We ran GFN1-xTB (tight binding) on cubic ordered Ga₀.₇₅Al₀.₂₅N [#215] (-1% isotropic strain within the (001) plane) and found that its mean atomic volume is 12.6 A^3/atom.
We ran PBE0@PBE on Al3PAs2 [Imm2] and found that its calculated lowest direct bandgap is 2.937 eV.
We ran PBE on HfSe2 [P21/c] (+2% biaxial strain in the (100) plane) and found that its wavenumber of the lowest-lying optical phonon at the Brillouin zone centre (negative if imaginary) is 45.44 cm-1.
We ran PBEsol on ZrWO5 [I4mm] and found that its mean atomic volume is 19.5 A^3/atom.
We ran PBEsol on CrWN2 [P3m1] (P3m1 order with 6% unlike pairs) and found that its mean atomic volume is 9.0 A^3/atom.
When InGaS2 [P3m1] is calculated with LDA, the direction-averaged hole mass mh (harmonic mean) is 0.288 m_e.
We ran PET-OMat-S (machine-learned potential) on monoclinic O4 Si1 Zr1 [#14] and found that its mean atomic volume is 10.3 A^3/atom. In the lab, O4 Si1 Zr1 (I41/amd) shows a volume of 10.94 Å³/atom (diffraction).
We ran LDA on monoclinic Ge1 Pt1 Si1 V1 [#6] ((001) biaxial strain, ε∥ = +3%, ε⊥ = 0) and found that its electronic density of states near the Fermi level (within about 0.2 eV) is 0.683 states/eV per atom.
When orthorhombic Bi3 K4 [#63] is calculated with PBEsol, the ΔHf is -0.40 eV atom⁻¹.
We ran mBJ on Sr3HfF10 [Pmmm] (remark: doubtful) and found that its direction-averaged hole mass mh (harmonic mean) is 7.090 m_e.
We ran BLYP on trigonal ordered GaP₀.₅Sb₀.₅ [#156] (+1% isotropic strain within the (0001) plane) and found that its calculated energy band gap is 0.00 eV.
We ran PBEsol on tetragonal Au7 Fe1 [#139] (ε_[110] = +1%, uniaxial) and found that its avg. transverse strain εT is -0.445 %.
We ran r2SCAN on monoclinic ordered Si₀.₅Ge₀.₅ [#11] ((001) biaxial strain, ε∥ = +2%, ε⊥ = 0) (remark: without LO-TO splitting) and found that its ω_max(Γ) is 475 cm-1. When Si0.5Ge0.5 (diamond-type random alloy, Fd-3m) is measured, the highest zone-centre phonon is 490 cm⁻¹ (film, 300 K, Raman scattering).
When cubic Cr1 Pt1 Ti2 [#225] is calculated with LDA (VWN) (remark: doubtful), the electronic density of states near the Fermi level (within about 0.2 eV) is 0.338 states/eV per atom.
When rhombohedral N1 Na2 Nb1 O6 [#155] (external pressure of 7.5 GPa) is calculated with PBEsol, the a is 5.293 Å, the c-axis length is 14.54 Å, the mass density is 3.516 g/cc, the average nearest-neighbor distance ⟨dNN⟩ is 1.650 Å, the shortest bond length from Na to its first coordination sphere is 2.168 Å and the d_max from Na to its first coordination shell is 2.168 Å.
We ran PBE0@PBE on monoclinic ordered BiTa₀.₅Nb₀.₅O₄ [#6] (ε_[100] = -1.5%, uniaxial) and found that its calculated energy band gap is 4.12 eV.
When monoclinic Cd3 S1 Te5 Zn3 [#8] (-1% isotropic strain within the (001) plane) is calculated with PET-OMAD-S (machine-learned potential), the mean atomic volume is 28.9 A^3/atom.
When trigonal Ag1 Al2 Cu1 [#164] is calculated with PET-OMAD-S (machine-learned potential), the second-order elastic constant C11 is 86.20 GPa, the second-order elastic constant C12 is 101.0 GPa, the second-order elastic constant C13 is 60.95 GPa, the second-order elastic constant C33 is 165.9 GPa and the second-order elastic constant C44 is 38.82 GPa.
We ran PBEsol on tetragonal Al1 La2 O6 Ru1 [#87] (-0.5% isotropic strain within the (001) plane) and found that its lattice strain perpendicular to the (001) planes is 0.403 %.
When FeB-type LaSi [#62] (external pressure of 1 GPa) is calculated with PBE+D4, the calculated energy band gap is 0.00 eV. Experiment gives LaSi (Pnma) at ambient pressure a band gap of 0 eV (a metal, no gap).
We ran PBEsol on monoclinic Ag1 Al1 Te2 [#6] (ε_[100] = -1.5%, uniaxial) and found that its mean atomic volume is 26.8 A^3/atom. When unstrained Ag1 Al1 Te2 (I-42d) is measured, the volume is 29.31 Å³/atom (diffraction).
When trigonal ordered Hg₀.₅Zn₀.₅Te [#156] (at the lattice parameters of CdZnTe₂) is calculated with PBE0, the calculated energy band gap is 1.30 eV.
We ran PBEsol on tetragonal Ba2 O6 Pb1 Sn1 [#123] (external pressure of 8 GPa) and found that its electronic density of states near the Fermi level (within about 0.2 eV) is 0.017 states/eV per atom.
When orthorhombic ordered AlP₀.₇₅As₀.₂₅ [#38] (ε_[010] = +2.4%, uniaxial) is calculated with r2SCAN, the wavenumber of the lowest-lying optical phonon at the Brillouin zone centre (negative if imaginary) is 96.11 cm-1, the ⟨ε∞⟩ is 7.572 and the long-wavelength refractive index n∞ averaged over polarisation directions is 2.752.
When rhombohedral ordered Ge₀.₁₂₅Si₀.₈₇₅C [#160] is calculated with GFN1-xTB (tight binding), the mean atomic volume is 11.4 A^3/atom.
We ran r2SCAN on Ba3Ti2PbO9 [Amm2] and found that its electron band mass is 0.55 m_e.
We ran SCAN on tetragonal Cr2 In1 [#139] (shear strain of +1.8% between the [100] and [001] directions) and found that its electronic density of states near the Fermi level (within about 0.2 eV) is 0.728 states/eV per atom and its average Fermi velocity is 3.613 10⁵ m/s.
We ran HSE06@PBE on orthorhombic As2 B1 In2 Sb1 [#44] ((001) biaxial strain, ε∥ = -2.25%, ε⊥ = 0) and found that its calculated lowest direct bandgap is 1.019 eV.
We ran r2SCAN on cubic Eu1 Mg1 [#221] (uniaxial [001] strain of -3%, laterally clamped) (remark: doubtful) and found that its electronic density of states near the Fermi level (within about 0.2 eV) is 1.496 states/eV per atom and its spin polarization ratio near the Fermi energy is 52.12 %.
We ran PET-OMAD-S+D3(BJ) (machine-learned potential) on orthorhombic Br2 F2 Ti1 [#65] (+1% isotropic strain within the (010) plane) and found that its E_strain is 2.271 meV/atom and its ⟨σ∥⟩ (tension positive) is 1.509 GPa.
When wurtzite SiC (ε_[11̄00] = -1%, uniaxial) is calculated with GFN1-xTB (tight binding), the calculated energy band gap is 2.62 eV. As measured, unstrained SiC (2H, P63mc) has a band gap of 3.2 eV.
When B20 CoGe (external pressure of 6 GPa) is calculated with r2SCAN (remark: without LO-TO splitting), the ω_max(Γ) is 313 cm-1.